Computed values

crystal & symmetry & case & theory & result & lab value \\
\hline
Sr$_2$MoAgO$_6$ & C2/m & on the lattice of Ba2MoAgO6 & optB88-vdW & electronic density of states near the Fermi level (within about 0.2 eV) 0.572 states/eV per atom & - \\
ordered Ta$_{1.5}$Nb$_{0.5}$O$_5$ & P1 & +3% uniaxial strain along [100] & GW (G₀W₀@PBEsol) & calculated lowest direct band-gap energy E$_{dir}$ 4.539 eV & - \\
InP & P6$_3$/mmc & - & SevenNet-l3i5 (machine-learned potential) & shear modulus (VRH average) 13.73 GPa; modulus of elasticity (Hill average) 38.57 GPa; C$_{11}$ 80.80 GPa; C$_{12}$ 51.69 GPa; C$_{13}$ 55.38 GPa; C$_{33}$ 146.5 GPa & InP (F-43m): shear modulus 34 GPa, Young's modulus 89 GPa \\
Mo$_3$Rh & Pm$\bar{3}$n & +0.75% biaxial strain in the (110) plane & MACE-MPA-0 (machine-learned potential) & atomic volume 15.5 Å³/atom & - \\
Cs$_3$Au$_2$I & C2/m & C2/m order & HSE06 hybrid DFT & heat of formation -0.75 eV/atom & - \\
CsYHgSe$_3$ & Cmcm & +1.5% uniaxial strain along [010] & rSCAN & calculated bandgap energy 1.80 eV & unstrained CsYHgSe3 (Cmcm): band gap 2.54 eV (single crystal, (001) face, single-crystal optical absorption) \\
ordered Mo$_3$Sn$_{0.5}$Si$_{0.5}$ & P4/mmm & - & rMS-RPBEl & electronic density of states near the Fermi level (within about 0.2 eV) 0.796 states/eV per atom & - \\
Nb & R$\bar{3}$m & - & PBEsol+DMFT & max. long-lived d moment (PM state) 0.159 Bohr magnetons; highest instantaneous on-site magnetic moment of the d electrons 1.749 Bohr magnetons; quasi-particle mass in units of the bare band mass 1.129 & - \\